Calculated properties

## CsLuO6Ti2 (Amm2)
GGA-PBE results
volume per atom: 13.6 A^3/atom

## Ga2LiPt (Fm-3m)
PET-MAD-S 1.6 (machine-learned potential) results
volume per atom: 14.2 A^3/atom
observed: volume 13.87 Å³/atom (diffraction)

## Sb2SeTe2 (R3m)
PBE+D3(BJ) results
volume per atom: 29.6 A^3/atom
observed: Sb2SeTe2 (R-3m): volume 30.32 Å³/atom (302 K, diffraction)

## wurtzite MgSe (P63mc)
PET-OMat-S (machine-learned potential) results
volume per atom: 27.0 A^3/atom